First-principles data

formula; symmetry; system; functional; result; experimental value
MnPS3; C2/m; -; r2SCAN0; "computed smallest valence-to-conduction band gap at the same k-point 3.866 eV; largest atomic spin magnetic moment 4.507 μ_B"; band gap = 3.0 eV, ordered moment = 4.43 μB (monoclinic layered, antiferromagnetic, for Mn, neutron powder diffraction)
trigonal Zr2WMo3N6; #156; under biaxial strain of -2% in the (11-20) plane; PET-OMat-S (machine-learned potential); mean atomic volume 10.6 A^3/atom; -
monoclinic Mg3Zn3W2N8; #6; -; HSE06@PBE; computed smallest valence-to-conduction band gap at the same k-point 4.537 eV; -
cubic RbAgF3; #221; [111] axis strained uniaxially by +1%; DFT-LDA; lowest zone-center optical phonon frequency (negative if imaginary) 70.69 cm^-1; -